Calculated properties

GGA-PBEsol gives InSb (space group P4/mmm) (started as Cmmm) a computed VBM–CBM gap of 0.00 eV. Experimentally, InSb (F-43m) has a band gap of 0.16 eV.
PBE0@PBE gives wurtzite BP a computed VBM–CBM gap of 2.33 eV. When BP (phase not stated) is measured, the band gap is 2.1 eV (approximate value).